Calculations on Ni5Zn3 (Cmmm, No. 65) with r2SCAN yield a V/N of 11.3 A^3/atom.
With r2SCAN, we obtain for Ti5Ta4Nb (C2/m) a V/N of 17.7 A^3/atom.
Calculations on Cr3NiSb4 (P-3m1) with r2SCAN yield a V/N of 20.1 A^3/atom.
With r2SCAN+rVV10, we obtain for Ca2GeSe3 (Immm) a V/N of 24.7 A^3/atom.
Calculations on ZrPtSi (Pnma, No. 62) with r2SCAN yield a V/N of 16.4 A^3/atom. Measurements on ZrPtSi (Pnma) find a volume of 16.17 Å³/atom (295 K, diffraction).
With r2SCAN, we obtain for Bi3InMo2O12 (C2/c, No. 15) a V/N of 14.3 A^3/atom.
Calculations on V5Mo2Rh (I4/mmm, No. 139) with r2SCAN yield a V/N of 13.8 A^3/atom.
Calculations on La3Rh2Ga3 (P-62m, No. 189) with r2SCAN yield a V/N of 24.8 A^3/atom.
Calculations on K2GeTeO6 (R3, No. 146) with r2SCAN yield a V/N of 14.2 A^3/atom.
With r2SCAN+U+rVV10, we obtain for Na2MnNpCl8 (P2/m, No. 10) a V/N of 25.8 A^3/atom.
With r2SCAN, we obtain for HfMnGe (I4/mmm, No. 139) a V/N of 16.8 A^3/atom.
Calculations on CuNi3O4 (Cmmm, No. 65) with r2SCAN+U yield a V/N of 9.3 A^3/atom.
With r2SCAN, we obtain for SrAu2(SO4)4 (C2/m, No. 12) a V/N of 15.3 A^3/atom.
Calculations on Sr2CaPd (Pnma, No. 62) with r2SCAN yield a V/N of 36.8 A^3/atom.
Calculations on Mn7Pd9 (I4/mmm) with r2SCAN yield a V/N of 14.8 A^3/atom.
Calculations on Cs3HTe (Pm-3m, No. 221) with r2SCAN+rVV10 yield a V/N of 39.3 A^3/atom.
With r2SCAN+U, we obtain for CsBa2MoF8 (P2/m, No. 10) a V/N of 19.0 A^3/atom.
Calculations on CaBiRhO6 (P-31c, No. 163) with r2SCAN yield a V/N of 13.6 A^3/atom.
Calculations on K3CuZn2F9 (C2/m, No. 12) with r2SCAN+U yield a V/N of 13.2 A^3/atom.
With r2SCAN+U, we obtain for K2Np3O8(TeO3)2 (P-1) a V/N of 16.9 A^3/atom.
With r2SCAN, we obtain for Mo2Pd3Pt2 (C2/m, No. 12) a V/N of 15.0 A^3/atom.
Calculations on TlIn5S7 (P2_1/m, No. 11) with r2SCAN yield a V/N of 23.7 A^3/atom. Measurements on TlIn5S7 (P21/m) find a volume of 23.05 Å³/atom (diffraction).
With r2SCAN+rVV10, we obtain for BPSe4 (P222, No. 16) a V/N of 24.1 A^3/atom.
With r2SCAN, we obtain for CuAg4 (I4/mmm, No. 139) a V/N of 16.1 A^3/atom.
With r2SCAN+rVV10, we obtain for La5Sn2OSe (P4/mmm) a V/N of 29.8 A^3/atom.
With r2SCAN, we obtain for Gd(SO3)F (P2_1/m, No. 11) a V/N of 16.8 A^3/atom.
With r2SCAN+rVV10, we obtain for NaTl3Ce2S6 (C2/m, No. 12) a V/N of 26.4 A^3/atom.
With r2SCAN, we obtain for Fr2RbGdF6 (Fm-3m, No. 225) a V/N of 23.4 A^3/atom.
Calculations on Zr3PtP (Cmcm) with r2SCAN yield a V/N of 20.2 A^3/atom.
Calculations on Yb2Te4SO14 (P-1) with r2SCAN yield a V/N of 14.2 A^3/atom. In the lab, Yb2Te4SO14 (P-1) shows a volume of 13.84 Å³/atom (100 K, diffraction).
Calculations on Ca2MgGa4Al3 (P-4m2) with r2SCAN yield a V/N of 20.6 A^3/atom.
With r2SCAN, we obtain for Sr2Ir3O9 (I23, No. 197) a V/N of 13.8 A^3/atom.